Computed values

formula, symmetry, case, functional, remark, highest zone-center phonon [cm-1], measured
NiRuY2Ge4, #38, -, DFT-PBEsol, without LO-TO splitting, 302, -
CAsF5N2OSe2, #14, -, SevenNet-0+D3(BJ) (machine-learned potential), without LO-TO splitting, 1437, -
Sn2Te2Se, #36, -, SevenNet-l3i5 (machine-learned potential), without LO-TO splitting, 145, -
Ba3Cd4Ge2, C2/m, -, PET-MAD-S 1.6 (machine-learned potential), without LO-TO splitting, 160, -
Ni3TaSi2, #12, -, PET-OMat-S (machine-learned potential), without LO-TO splitting, 477, -
CsKCa2Bi2, P4mm, -, PET-OMat-S (machine-learned potential), without LO-TO splitting, 173, -
Co2NiAl4, R-3m, -, MACE-MPA-0 (machine-learned potential), without LO-TO splitting, 338, -
PbHg3S2Se2, Fmm2, -, PET-OMat-S (machine-learned potential), without LO-TO splitting, 230, -
InZnAuSe3, #8, -, MACE-MPA-0+D3(BJ) (machine-learned potential), without LO-TO splitting, 223, -
RhLaP, #194, -, PET-OMAD-S (machine-learned potential), without LO-TO splitting, 306, -
CClN, #59, under 1.5 GPa pressure, HSE06+D3, without LO-TO splitting, 2358, "CClN (Pmmn) at ambient pressure: highest zone-centre phonon = 2210 cm⁻¹ (polycrystal, 78 K, Raman)"
NpBr3, #176, (0001) plane strained biaxially by +2.4%, DFT-PBEsol, without LO-TO splitting, 150, -
PdAu5Ag4, #10, -, PET-OMat-S (machine-learned potential), without LO-TO splitting, 157, -
Al4NP2Sb, #25, -, PET-MAD-S 1.6 (machine-learned potential), without LO-TO splitting, 522, -
RuCo4Ir3, #8, -, PET-OMat-S (machine-learned potential), without LO-TO splitting, 241, -
Zn3HgS2Se2, #25, -, HSE12s, without LO-TO splitting, 306, -
Ga2AgBa, #63, -, PET-OMAD-S (machine-learned potential), without LO-TO splitting, 176, -
La4Al3, R-3, -, DFT-PBEsol, without LO-TO splitting, 235, -
ZnCuCsSe2, #67, -, MACE-MPA-0 (machine-learned potential), without LO-TO splitting, 287, -
Co3BSn, #221, -, DFT-PBEsol, without LO-TO splitting, 690, -
TaTi3C2N2, #166, -, PET-OMAD-S (machine-learned potential), without LO-TO splitting, 710, -
Y3PBi2, #164, -, SevenNet-0 (machine-learned potential), without LO-TO splitting, 263, -
beta-Mg2Si, -, uniaxial strain ε = +2.4% along [111], DFT-PBEsol, without LO-TO splitting, 284, "unstrained Mg2Si (Fm-3m): highest zone-centre phonon = 266.9 cm⁻¹ (300 K, infrared-active TO mode)"
Ag3Ti2, #63, -, EAM (force field), without LO-TO splitting, 242, -
Fe2BC, P-6m2, -, SevenNet-l3i5 (machine-learned potential), without LO-TO splitting, 732, -
ordered Cd0.8Hg0.2Se, #82, -, MACE-MPA-0 (machine-learned potential), without LO-TO splitting, 164, -
MoVF6, #148, -, PET-OMat-S (machine-learned potential), without LO-TO splitting, 589, -
C18Br6, Fdd2, at 1.5 GPa, rVV10, without LO-TO splitting, 2155, -
HgPdZrMg, #216, -, DFT-r2SCAN, without LO-TO splitting, 234, -
tetragonal CHN, -, under 2 GPa pressure, DFT (LDA), without LO-TO splitting, 2855, -
MoV11, #71, -, SevenNet-l3i5 (machine-learned potential), without LO-TO splitting, 242, -
VCo2Si2, #139, -, DFT (LDA), without LO-TO splitting, 598, -